Simulation summary

CsCl-type RhIn in Pm-3m (-3% biaxial strain in the (001) plane) was studied in r²SCAN+rVV10, where its density of electronic states g(E) within roughly 0.2 eV on either side of the Fermi level equals 0.309 states/eV per atom, its average v$_F$ equals 7.245 10⁵ m/s and its average in-plane stress (tensile positive) equals -1.353 GPa.
Within r²SCAN, zirconium disilicide (ZrSi$_2$) in #191 is found to have a density of electronic states g(E) within roughly 0.2 eV on either side of the Fermi level of 0.479 states/eV per atom, an average v$_F$ of 7.922 10⁵ m/s, a Drude ħω_p (rms average over x, y and z) of 7.247 eV, a Drude plasma frequency for light polarized in the basal plane of 7.216 eV, a ħω_p,c of 7.309 eV and a ρ × λ (directional average) of 8.193 10⁻¹⁶ Ω m².
Within PBEsol+D3(BJ), Sr2Zn4InGaGe2 in Amm2 (on the lattice of Sr2Zn4AlGaGe2) is found to have a density of electronic states g(E) within roughly 0.2 eV on either side of the Fermi level of 0.247 states/eV per atom.
Fr2WOCl5 in I4mm was studied in HSE12 (remark: doubtful: the average over energy may be far from the value at the Fermi level itself, and can even change the other way), where its density of electronic states g(E) within roughly 0.2 eV on either side of the Fermi level equals 0.486 states/eV per atom.
TiTaRu$_4$Al$_2$ in #123 was studied in AM05, where its density of electronic states g(E) within roughly 0.2 eV on either side of the Fermi level equals 0.624 states/eV per atom.
Within r²SCAN+SOC, LuZr$_3$ in #187 is found to have a density of electronic states g(E) within roughly 0.2 eV on either side of the Fermi level of 0.981 states/eV per atom and an average v$_F$ of 2.560 10⁵ m/s.
Within r²SCAN, NaCl-type gallium(II) telluride ((001) plane strained biaxially by +1.5%) is found to have a density of electronic states g(E) within roughly 0.2 eV on either side of the Fermi level of 0.416 states/eV per atom, an average v$_F$ of 10.77 10⁵ m/s, a strain energy E$_s$ of 2.778 meV atom⁻¹ and an average in-plane stress (tensile positive) of 1.355 GPa.
Sr$_3$Fe$_2$O$_5$ in #71 was studied in LDA+U, where its density of electronic states g(E) within roughly 0.2 eV on either side of the Fermi level equals 0.072 states/eV per atom, its spin polarisation near the Fermi level equals 66.66 % and its maximum local spin moment equals 3.680 μ_B. In the lab, it shows an ordered moment of 2.76 μB (for Fe, 1.4 K, neutron powder diffraction).
Y$_2$Si$_3$Al$_3$ in #47 (cell parameters taken from Y$_2$Ga$_3$Al$_3$) was studied in LDA (VWN), where its density of electronic states g(E) within roughly 0.2 eV on either side of the Fermi level equals 0.469 states/eV per atom.
Within N12, ScNi4Zn in F-43m is found to have a density of electronic states g(E) within roughly 0.2 eV on either side of the Fermi level of 0.627 states/eV per atom.
TiMnIrNi in #47 was studied in PBEsol+SOC (remark: not the ground state), where its density of electronic states g(E) within roughly 0.2 eV on either side of the Fermi level equals 0.789 states/eV per atom, its maximum local spin moment equals 3.148 μ_B and its maximum magnitude of the site-projected orbital moment equals 0.040 μ_B.
Within r²SCAN, Zr$_2$PdCu$_3$Al$_2$ in #156 is found to have a density of electronic states g(E) within roughly 0.2 eV on either side of the Fermi level of 0.365 states/eV per atom.